{"formula": "Fe6Ga3Ge2Mn3", "sg": "Amm2, orthorhombic", "xc": "r²SCAN", "formation energy [eV/atom]": -0.11}
{"formula": "Chevrel MgMo6S8", "xc": "r²SCAN", "formation energy [eV/atom]": -0.89}
{"formula": "BaGa3Ni2", "sg": "Cmcm, orthorhombic", "xc": "r²SCAN", "formation energy [eV/atom]": -0.48}
{"formula": "ThCr2Si2-type Pd2Sb2Sr", "xc": "r²SCAN+rVV10", "formation energy [eV/atom]": -0.81}
{"formula": "CaCdN", "sg": "P4/nmm, tetragonal", "xc": "r²SCAN", "formation energy [eV/atom]": -0.53}
{"formula": "ThCr2Si2-type KNi2Se2", "sg": "I4/mmm", "xc": "GGA-PBE", "formation energy [eV/atom]": -0.52}
{"formula": "AgAsGe3Rh6", "sg": "P-6m2, hexagonal", "xc": "r²SCAN", "formation energy [eV/atom]": -0.45}
{"formula": "Rh6AgGe3Sb", "sg": "P-6m2", "xc": "r²SCAN", "formation energy [eV/atom]": -0.42}
{"formula": "Mo5S13Ti2", "sg": "R3, rhombohedral", "xc": "r²SCAN", "formation energy [eV/atom]": -1.09}
{"formula": "CaIO2Sb", "sg": "P2_1/m, monoclinic", "xc": "r²SCAN", "formation energy [eV/atom]": -2.01}
{"formula": "Th3P4-type As4Pa3", "xc": "GGA-PBE", "formation energy [eV/atom]": -1.05}
{"formula": "Cl2S2Zn3", "sg": "Pmmm, orthorhombic", "xc": "r²SCAN", "formation energy [eV/atom]": -1.11}
{"formula": "AsNbRu", "sg": "P-62m, hexagonal", "xc": "r²SCAN", "formation energy [eV/atom]": -0.49}
{"formula": "thortveitite-type cadmium pyrovanadate", "xc": "r²SCAN", "formation energy [eV/atom]": -2.17}
{"formula": "yttrium oxide bromide", "sg": "P4/nmm, tetragonal", "xc": "r²SCAN+rVV10", "formation energy [eV/atom]": -3.27}
{"formula": "KZnSb", "sg": "P63/mmc", "xc": "r²SCAN+rVV10", "formation energy [eV/atom]": -0.50}
{"formula": "B4DyNi", "sg": "Pbam, orthorhombic", "xc": "r²SCAN", "formation energy [eV/atom]": -0.59}
{"formula": "B4HfOs3", "sg": "P6_3/m, hexagonal", "xc": "r²SCAN", "formation energy [eV/atom]": -0.40}
{"formula": "B2 AgSc", "xc": "GGA-PBE", "formation energy [eV/atom]": -0.29, "measured": "formation enthalpy -52.5 kJ/mol"}
{"formula": "ILaSiTh", "sg": "P3m1, trigonal", "xc": "r²SCAN", "formation energy [eV/atom]": -0.95}
{"formula": "DyIrSi3", "sg": "I4mm, tetragonal", "xc": "r²SCAN", "formation energy [eV/atom]": -0.83}
{"formula": "Bi2CuS4Tl", "sg": "Cmc2_1, orthorhombic", "xc": "r²SCAN", "formation energy [eV/atom]": -0.41}
{"formula": "orthorhombic chromium monoboride", "xc": "GGA-PBE", "formation energy [eV/atom]": -0.53, "measured": "formation enthalpy -75.4 kJ/mol (orthorhombic)"}
{"formula": "silicon(IV) sulfide", "sg": "Pmna, orthorhombic", "xc": "r²SCAN", "formation energy [eV/atom]": -0.75, "measured": "SiS2 (Ibam): formation enthalpy -250 kJ/mol, or -0.88 eV/atom (298 K, thermochemical tables)"}